{"compound": "hafnium zirconate (HfZrO4)", "space_group": "P21/c", "system": "(001) surface, 8.0 Å film", "method": "vdW-DF2", "remark": "doubtful: it includes the strain energy of another functional's geometry", "surface energy per unit area [J/m^2]": 1.54}
{"compound": "TaNbC", "space_group": "P31m", "method": "PET-MAD-S 1.6 (machine-learned potential)", "mean atomic volume [Å3/atom]": 13.9}
{"compound": "MnCsSb", "space_group": "P4/nmm", "system": "neutral V_Sb, 24-atom cell", "method": "r²SCAN", "remark": "doubtful", "net spin magnetic moment per cell [μ_B]": 0.333, "highest spin moment of any atom [μ_B]": 4.245}
{"compound": "Cd2CaSr", "space_group": "Fm-3m", "method": "LDA", "remark": "doubtful: it includes the strain energy of another functional's geometry", "enthalpy of mixing ΔH_mix from the Pm-3m end members SrCd and CaCd [meV/atom]": 11.59}
{"compound": "AlInO3", "space_group": "R32", "system": "neutral V_O (next to 2 Al and 2 In), 40-atom cell, from the pure elements", "method": "PBE+D3(BJ)", "remark": "doubtful: it includes the strain energy of another functional's geometry", "formation energy E_f [eV]": 3.20}
{"compound": "o-hafnium(IV) oxide", "space_group": "Pca21", "system": "neutral V_Hf, 24-atom cell", "method": "WC", "net spin magnetic moment per cell [μ_B]": 4, "highest spin moment of any atom [μ_B]": 0.905}
{"compound": "AlAu2Mg", "space_group": "P63/mmc", "method": "EAM (force field)", "elastic stiffness coefficient c11 [GPa]": 101.8, "elastic stiffness coefficient c12 [GPa]": 113.3, "elastic stiffness coefficient c13 [GPa]": 66.64, "elastic stiffness coefficient c33 [GPa]": 150.7, "elastic stiffness coefficient c44 [GPa]": 18.56}
{"compound": "vanadium(IV) fluoride (VF4)", "system": "two-dimensional (2D) nanosheet", "method": "RPBE", "E_vac − E_CBM [eV]": 6.72}
{"compound": "AlGa2PAs2", "space_group": "P3m1", "system": "(11-20) surface, 5.9 Å film", "method": "GGA-PBEsol", "surface energy per unit area [J/m^2]": 0.83}
{"compound": "AlSc5N6", "space_group": "C2/m", "system": "(100) surface, 6.6 Å film", "method": "GGA-PBEsol", "E_vac − E_CBM [eV]": 2.94}
{"compound": "Fe2B", "space_group": "I4/mcm", "system": "(101) surface, 8.0 Å film", "method": "PET-OMat-S (machine-learned potential)", "surface energy per unit area [J/m^2]": 2.73}
{"compound": "Si2SnGe", "space_group": "P31m", "method": "GFN1-xTB (tight binding)", "isotropic shear modulus μ (Hill approximation) [GPa]": 31.98, "E_VRH [GPa]": 84.28, "elastic stiffness coefficient c11 [GPa]": 125.7, "elastic stiffness coefficient c12 [GPa]": 57.05, "elastic stiffness coefficient c13 [GPa]": 47.24, "elastic stiffness coefficient c33 [GPa]": 139.9}
{"compound": "Ge11C", "space_group": "P3m1", "system": "neutral V_Ge (site 11 of 11), 36-atom cell, C-rich", "method": "GGA-PBE", "formation energy E_f [eV]": 2.01}
{"compound": "Ti2Ge2SeS", "space_group": "P4mm", "method": "LDA", "a [Å]": 3.496, "lattice constant c [Å]": 7.627}
{"compound": "Hg5S2Se2Te", "space_group": "Imm2", "method": "GGA-PBEsol", "mean atomic volume [Å3/atom]": 28.6}
{"compound": "In3P2As", "space_group": "I-4m2", "system": "neutral O_i, 30-atom cell", "method": "GGA-PBE", "maximum host-atom displacement [Å]": 0.602}
{"compound": "ZnMg2O3", "space_group": "C2/m", "system": "(100) surface, 19.2 Å film", "method": "PBEsol+U", "remark": "doubtful: it includes the strain energy of another functional's geometry", "surface energy per unit area [J/m^2]": 0.96}
{"compound": "GeSi3", "space_group": "R-3m", "system": "neutral Si_Ge, 32-atom cell, Si-rich", "method": "LDA", "formation energy E_f [eV]": 2.82}
{"compound": "Sn3GeS4Se4", "space_group": "P-3m1", "system": "neutral Kr_i, 36-atom cell, from the pure elements", "method": "SevenNet-0+D3(BJ) (machine-learned potential)", "formation energy E_f [eV]": 2.31}
{"compound": "Zn3Be3S4Se2", "space_group": "Cm", "method": "GGA-PBE", "hole eff. mass (directional harmonic avg.) [m_e]": 0.426, "isotropic shear modulus μ (Hill approximation) [GPa]": 41.57, "E_VRH [GPa]": 105.1}
{"compound": "NbTa5N6", "space_group": "Pmm2", "system": "neutral Nb_Ta (site 1 of 3), 24-atom cell, from the pure elements", "method": "GGA-PBEsol", "formation energy E_f [eV]": -0.04}
{"compound": "GeIn2Te4", "system": "neutral Te-on-In antisite in a sheet, 28-atom cell", "method": "LDA", "remark": "doubtful", "E_vac − E_F [eV]": 4.99}
{"compound": "CuSn4", "space_group": "Ccce", "system": "(110) surface, 11.1 Å film", "method": "r²SCAN+SOC", "remark": "doubtful: it includes the strain energy of another functional's geometry", "surface energy per unit area [J/m^2]": 0.42}
{"compound": "Mg2SSe", "space_group": "R3m", "system": "In substituting for Mg (next to 3 S and 1 Se), 1 in 14", "method": "LAK", "net spin magnetic moment per cell [μ_B]": 1, "highest spin moment of any atom [μ_B]": 0.275}
{"compound": "Ni2TlSe2", "space_group": "I4/mmm", "system": "(101) surface, 3.7 Å film", "method": "r²SCAN", "remark": "doubtful: it includes the strain energy of another functional's geometry", "surface energy per unit area [J/m^2]": 0.42}
{"compound": "Al4As3Sb", "space_group": "R3m", "system": "Te_As (site 2 of 3), 1 in 12", "method": "MACE-MPA-0 (machine-learned potential)", "substitution energy E_sub [eV]": 0.37}
{"compound": "GaAlNb6", "space_group": "Pm-3", "method": "GGA-PBEsol", "calculated electronic band gap [eV]": 0.00}
{"compound": "Al2Ga", "space_group": "C2/m", "system": "neutral Ga_Al (next to 6 Al and 6 Ga), 36-atom cell, Ga-rich", "method": "PET-OMAD-S (machine-learned potential)", "formation energy E_f [eV]": 0.07}
{"compound": "ZnHgSSe", "space_group": "Pmm2", "system": "I_Se, 1 in 8", "method": "r²SCAN", "calculated largest spacing between adjacent energy levels near the Fermi level [eV]": 0.467, "calculated gap between the highest occupied and lowest unoccupied levels [eV]": 0.000}
{"compound": "α-trisilicon tetranitride", "system": "Ge_N (site 2 of 4), 1 in 16", "method": "HSE06", "remark": "doubtful: the run may have ended in a false, metastable or unconverged electronic or spin state", "calculated largest spacing between adjacent energy levels near the Fermi level [eV]": 2.172, "calculated gap between the highest occupied and lowest unoccupied levels [eV]": 0.000, "net spin magnetic moment per cell [μ_B]": 0.000, "highest spin moment of any atom [μ_B]": 0.000, "measured": "undoped Si3N4 (P31c): optical gap = 5.6 eV (powder, diffuse reflectance edge)"}
{"compound": "Co6FeMn", "space_group": "Pmm2", "system": "Ni_Co (site 5 of 6), 1 in 24", "method": "GGA-PBE", "remark": "doubtful", "a [Å]": 2.495, "unit cell dimension b [Å]": 4.027, "lattice constant c [Å]": 8.688, "mean dopant-site bond length (CN = 12) [Å]": 2.493, "ΔV_atom/V_atom [%]": 0.248}
{"compound": "ScAl2InO6", "space_group": "R3", "method": "SevenNet-l3i5 (machine-learned potential)", "isotropic shear modulus μ (Hill approximation) [GPa]": 91.95, "E_VRH [GPa]": 234.5, "elastic stiffness coefficient c11 [GPa]": 350.2, "elastic stiffness coefficient c12 [GPa]": 156.3, "elastic stiffness coefficient c13 [GPa]": 90.97, "elastic stiffness coefficient c33 [GPa]": 237.3}